Simulation summary

| formula | space group | functional | cell volume per atom [Å³/atom] | experiment |
|---|---|---|---|---|
| HfMoGe4 | C2/m | r2SCAN | 16.4 | - |
| BaMg2Zn2 | No. 139 | r2SCAN | 26.1 | - |
| baddeleyite-type TiO2 | P21/c | LDA | 9.3 | volume = 8.68 Å³/atom (diffraction) |
| O2PbSr | No. 99 | LDA | 16.8 | - |